When UPS (space group P4/nmm) is calculated with r2SCAN, the crystal density is 8.33 g cm⁻³, the formation energy with respect to competing phases is -77 meV atom⁻¹, the cohesive energy per atom is 5.41 eV per atom and the D(EF) is 0.46 per eV per atom.

When LuZrPt₂Pb (space group P4₂/mnm) (non-spin-polarized) is calculated with r2SCAN, the calculated band gap Eg is 0.00 eV.

When CsCu₂Se₃ (space group Cmcm) is calculated with r2SCAN, the net magnetization is 0.00 μB per atom.

When Tl₅Tm₂Bi₃Te₁₀ (space group C2/m) is calculated with r2SCAN+rVV10, the crystal density is 7.91 g cm⁻³ and the formation energy with respect to competing phases is 5 meV atom⁻¹.

When Fr₄TlIBr₄ (space group Cmcm) is calculated with r2SCAN+rVV10, the net magnetization is 0.00 μB per atom.

When RbPr₂CuSe₄ (space group Cmcm) is calculated with PBE, the V/N is 29.2 Å³/atom.

We ran r2SCAN on AgZnVO₄ (space group Cc) and found that its formation energy from the elements is -1.77 eV per atom.

When Eu₂PBr₂ (space group P-3m1) is calculated with r2SCAN (remark: the magnetic order is undecided), the largest atom-resolved magnetic moment is 6.57 μB, the μ0M is 0.96 T, the absolute spin polarisation at the Fermi level is 100 % and the magnetic energy difference ΔE = E_other − EFM (lowest-energy other order) is 0.0 meV per magnetic atom.

We ran PBE on V₃AsN (space group Cmcm) and found that its formation energy from the elements is -0.76 eV per atom.

When Sr₂CoO₃Cl (space group Pmmn) is calculated with r2SCAN+rVV10, the V/N is 15.3 Å³/atom. Measurements on Sr2CoO3Cl (P4/nmm) find a volume of 15.57 Å³/atom (diffraction).

We ran r2SCAN on Rb₂PH₂ (space group Cm) and found that its calculated band gap Eg is 1.61 eV.

When BaAl₂O(BO₃)₂ (space group Cm) (non-spin-polarized) is calculated with r2SCAN, the K0 is 63 GPa.

When ScBC₃ (space group Pbam) is calculated with PBE, the crystal density is 3.43 g cm⁻³, the cohesive energy per atom is 7.06 eV per atom and the D(EF) is 0.15 per eV per atom.

When Cs₂TiS₆ (space group C2/c) is calculated with r2SCAN+rVV10, the net magnetization is 0.00 μB per atom.

When Gd₂Ni₅Cu₈Al₄ (space group C2/m) is calculated with r2SCAN, the net magnetization is 0.78 μB per atom.

When CN₄S₃ (space group P1) is calculated with r2SCAN+D4, the net magnetization is 0.00 μB per atom.

When NaAgS (space group C2/m) is calculated with r2SCAN, the net magnetization is 0.00 μB per atom.

When carborundum (SiC) (space group Cmc2₁) is calculated with r2SCAN, the V/N is 10.5 Å³/atom. When SiC (24-layer polytype, R3m) is measured, the volume is 10.37 Å³/atom (diffraction).

We ran PBEsol, at 300 K with vibrations on Lu₂HfO₄S (space group Cmc2₁) and found that its mean atomic volume at T = 300 K from the PBEsol functional with lattice vibrations is 13.69 Å³/atom.

When rock-salt MnO (space group Fm-3m) is calculated with r2SCAN, the crystal density is 5.48 g cm⁻³ and the cohesive energy per atom is 4.91 eV per atom. As measured, it has a density of 5.45 g/cm³ (rocksalt) and a cohesive energy of 4.75 eV per atom (rock-salt).

When thorium brannerite (ThTi₂O₆) is calculated with DD-r2SCANH with spin-orbit coupling, the calculated band gap Eg is 5.18 eV.

We ran r2SCAN on ScAlSi (space group Cmmm) and found that its crystal density is 3.28 g cm⁻³, its formation energy with respect to competing phases is 173 meV atom⁻¹, its cohesive energy per atom is 4.54 eV per atom and its D(EF) is 0.53 per eV per atom.

We ran r2SCAN on Mg₆PtO₈ (space group Pmmm) and found that its crystal density is 5.13 g cm⁻³, its formation energy with respect to competing phases is 43 meV atom⁻¹ and its cohesive energy per atom is 5.06 eV per atom.

We ran r2SCAN+rVV10 on BrCl (space group Cmcm) and found that its crystal density is 3.41 g cm⁻³, its formation energy with respect to competing phases is -10 meV atom⁻¹ and its cohesive energy per atom is 1.53 eV per atom.

We ran PBE on Er₃Ir₁₁B₄ (space group P6/mmm) (remark: 4f moments left out) and found that its net magnetization is 0.00 μB per atom.

We ran r2SCAN+rVV10 on cesium trichlorochromate(II) (CsCrCl₃) (space group C222₁) and found that its crystal density is 3.68 g cm⁻³, its formation energy with respect to competing phases is -14 meV atom⁻¹ and its cohesive energy per atom is 3.58 eV per atom.

When BiSnO₂Br (space group P4/mmm) is calculated with r2SCAN+rVV10, the calculated band gap Eg is 0.00 eV.

When LiLaTa₂O₇ (space group I-4m2) is calculated with HSE06, the V/N is 13.6 Å³/atom.

We ran r2SCAN+rVV10 on Na₄Zn₂SnGe (space group Pmmn) and found that its net magnetization is 0.00 μB per atom.

When Mn15CrO24 (space group R-3) is calculated with r2SCAN+U, the calculated smallest direct band-gap energy Eg,dir is 0.14 eV.

When potassium tin tribromide (KSnBr₃) (space group R3c) is calculated with r2SCAN+rVV10, the V/N is 36.3 Å³/atom.

We ran HSEsol on Bi₂IBr (space group C2/m) and found that its calculated smallest direct band-gap energy Eg,dir is 1.05 eV, its crystal density is 7.03 g cm⁻³ and its formation energy with respect to competing phases is 20 meV atom⁻¹. Experiment gives BiBr0.5I0.5 (alloy, C2/m) a band gap of 0.1 eV (77 K, laser ARPES on cleaved).